First-principles data

formula & symmetry & system & functional & V/N [Å3/atom] & measured \\
\hline
FeCl$_{4}$ & I-42m, no. 121 & - & r2SCAN+U+rVV10 & 24.9 & - \\
Rb2TeI6 & Fm-3m & - & r2SCAN+rVV10 & 43.1 & - \\
ordered Na$_{0.5}$Li$_{1.5}$S & P2$_{1}$/m, no. 11 & - & r2SCAN+rVV10 & 15.6 & - \\
Sr2Co2O5 & C2 & - & r2SCAN+U & 13.6 & Sr2Co2O5 (Ima2): volume 13.36 Å³/atom (diffraction) \\
(C$_{4}$H$_{8}$S$_{2}$)(Br$_{2}$) & C2/m, no. 12 & - & r2SCAN+D4 & 13.8 & - \\
Na$_{4}$CO$_{4}$ & I-42m, no. 121 & - & r²SCAN & 14.3 & - \\
Hg$_{2}$Te$_{2}$O$_{7}$ & Imm2, no. 44 & - & r2SCANh & 13.6 & Hg2Te2O7 (C2/c): volume 13.35 Å³/atom (diffraction) \\
KCrF$_{3}$ & P3$_{1}$21, no. 152 & - & r2SCAN+U & 14.6 & KCrF3 (I4/mcm): volume 14.69 Å³/atom (diffraction) \\
Li4CoFe3O8 & P1 & - & r2SCAN+U & 11.0 & - \\
HfAl4C4 & P-3m1 & - & r²SCAN & 11.7 & - \\
LiCuW$_{4}$O$_{12}$ & Immm, no. 71 & - & r²SCAN & 11.5 & - \\
NaLaVO4 & P4/nmm & - & r2SCAN+U & 13.5 & - \\
NdZn$_{2}$Ga$_{2}$ & I4/mmm, no. 139 & - & r²SCAN & 18.8 & - \\
V$_{6}$SeS$_{11}$ & Pmn2$_{1}$, no. 31 & - & r2SCAN+rVV10 & 17.9 & - \\
Zr4Re7Si6 & Im-3m & no spin & r²SCAN & 15.8 & - \\
TbPdSb & P63mc & - & GGA-PBE & 22.9 & - \\
rhombohedral KZn₂(BO₃)Br₂ & R32, No. 155 & - & r²SCAN & 22.4 & - \\
HgTe & P2/c, no. 13 & - & r2SCAN+rVV10 & 31.0 & HgTe (F-43m): volume 33.50 Å³/atom (diffraction) \\
Sc2TaVC4 & P63/mmc & - & r²SCAN & 11.2 & - \\
RbAu & Fm-3m, no. 225 & - & HSEsol & 42.0 & RbAu (Pm-3m): volume 34.41 Å³/atom (293 K, diffraction) \\
CsScHfO4 & P21/m & - & r²SCAN & 17.9 & - \\
EuHfO$_{3}$ & Imma, no. 74 & - & r²SCAN & 13.6 & - \\
LuAsS & I4/mmm, no. 139 & - & r²SCAN & 19.7 & - \\
HfBr3 & P63/mcm & - & rVV10 & 30.4 & - \\
LaBeFeO4 & P63 & - & r2SCAN+U & 12.7 & - \\
Rb$_{2}$HgF$_{4}$ & I4/mmm, no. 139 & - & HSE06 & 21.1 & - \\
Hg$_{3}$Te$_{2}$At$_{2}$ & R-3m, no. 166 & - & r2SCAN+rVV10 & 37.5 & - \\
CaPd$_{8}$Al$_{4}$ & I4/mmm, no. 139 & - & GGA-PBE & 16.1 & - \\
Ta$_{3}$BAs$_{2}$ & P6$_{3}$/mmc, no. 194 & - & GGA-PBE & 15.8 & - \\
SrCaSi & F-43m, no. 216 & - & r2SCAN+rVV10 & 33.5 & SrCaSi (Pnma): volume 30.63 Å³/atom (diffraction) \\
Bi$_{6}$Cr$_{2}$O$_{15}$ & Ccc2, no. 37 & - & r2SCAN+rVV10 & 15.4 & - \\
Ba$_{2}$PdUO$_{6}$ & I4/m, no. 87 & - & r2SCAN+rVV10 & 15.5 & - \\